Simulation summary

Compound & Space group & System & Method & Atomic volume [Å3/atom] & measured \\
\hline
Mg$_{14}$AgSb & No. 187 & - & GGA-PBEsol & 22 & - \\
Al4MgZnO8 & F-43m & - & rigid-ion Morse (force field) & 9 & - \\
Pb2Pd & I4/mmm & - & optB88-vdW & 26 & Pb2Pd (I4/mcm): volume = 22.95 Å³/atom (diffraction) \\
NaS & No. 216 & - & GGA-PBE & 32 & NaS (R-3m): volume = 26.23 Å³/atom (diffraction) \\
SrCu$_{2}$Sb$_{2}$ & No. 164 & - & r²SCAN & 25 & - \\
Co$_{4}$Ag & No. 5 & - & EAM (force field) & 12 & - \\
orthorhombic NiGe & No. 62 & -1.6% uniaxial strain along [100] & r²SCAN & 13 & unstrained NiGe (Pnma): volume = 13.40 Å³/atom (diffraction) \\
Pb2In & I4/mmm & - & MACE-MPA-0 (machine-learned potential) & 30 & - \\
HfZrNbSe$_{6}$ & No. 156 & - & PBE+D3(BJ) & 23 & - \\
PtNi$_{5}$Si$_{3}$ & No. 38 & -2.4% biaxial strain in the (001) plane & GGA-PBEsol & 11 & - \\
ScH$_{2}$F & No. 123 & - & SCAN & 15 & - \\
Ag$_{9}$Pd$_{5}$ & No. 156 & - & GGA-PBEsol & 16 & - \\